## SrPtSn$_{3}$ (space group I4mm)
GGA-PBE results
mass density: 7.86 g/cm^3
signed distance to the hull of all other phases (positive above): -19 meV per atom
E$_{coh}$: 3.93 eV/atom
DOS at the Fermi level: 0.36 per eV per atom

## Ba$_{2}$SrCr$_{2}$O$_{8}$ (space group P1)
r²SCAN+U results
net magnetic moment μ: 0.15 μB per atom

## KBaYF$_{6}$ (space group P-6)
HSE results
theoretical band gap E$_{g}$: 8.93 eV

## barium tetraborate (space group Pmn2$_{1}$)
G0W0 with the Bethe-Salpeter equation (from r²SCAN) results
G0W0-BSE energy of the first direct exciton: 9.42 eV
theoretical exciton binding energy included in the optical gap: 1.11 eV

## PI$_{4}$Cl$_{3}$ (space group P2$_{1}$/m)
r²SCAN+D4 results
mass density: 3.31 g/cm^3

## CsFeTiO4 (space group Pna21)
r²SCAN+U results
mass density: 3.72 g/cm^3
signed distance to the hull of all other phases (positive above): 11 meV per atom

## Li3Ni2In3O8 (space group F222)
r²SCAN+U results
V/N: 10.3 A^3/atom

## K2CoO3 (space group Cmcm)
r²SCAN+rVV10 results
mass density: 2.92 g/cm^3
signed distance to the hull of all other phases (positive above): 38 meV per atom
E$_{coh}$: 4.06 eV/atom

## YFeO$_{2}$ (space group R-3m)
r²SCAN+U results
mass density: 4.67 g/cm^3
signed distance to the hull of all other phases (positive above): 217 meV per atom

## PrNiO$_{3}$ (space group Pnma)
r²SCAN results
remark: 4f moments left out
largest local moment: 1.34 μB
J$_{s}$: 0.00 T
magnetic energy difference ΔE = E$_{other}$ − E$_{FM}$ (lowest-energy other order): -2 meV per magnetic atom

## CsTcCl$_{3}$ (space group P6$_{3}$/mmc)
r²SCAN+rVV10 results
mass density: 4.43 g/cm^3
signed distance to the hull of all other phases (positive above): 238 meV per atom
E$_{coh}$: 3.65 eV/atom
DOS at the Fermi level: 0.57 per eV per atom

## AlB$_{2}$AsO$_{6}$ (space group C2)
HSE results
theoretical E$_{g}$^dir: 6.47 eV

## LiMgAuSn (space group F-43m)
GGA-PBE results
V/N: 19.4 A^3/atom
measured: volume = 16.89 Å³/atom (diffraction)

## elpasolite cesium sodium lanthanum chloride (space group Fm-3m)
HSE results
theoretical band gap E$_{g}$: 6.56 eV

## CsKSr2Cl6 (space group Immm)
r²SCAN results
V/N: 34.3 A^3/atom

## IrBC3N3 (space group C2/m), no spin
r²SCAN results
formation enthalpy: 0.11 eV/atom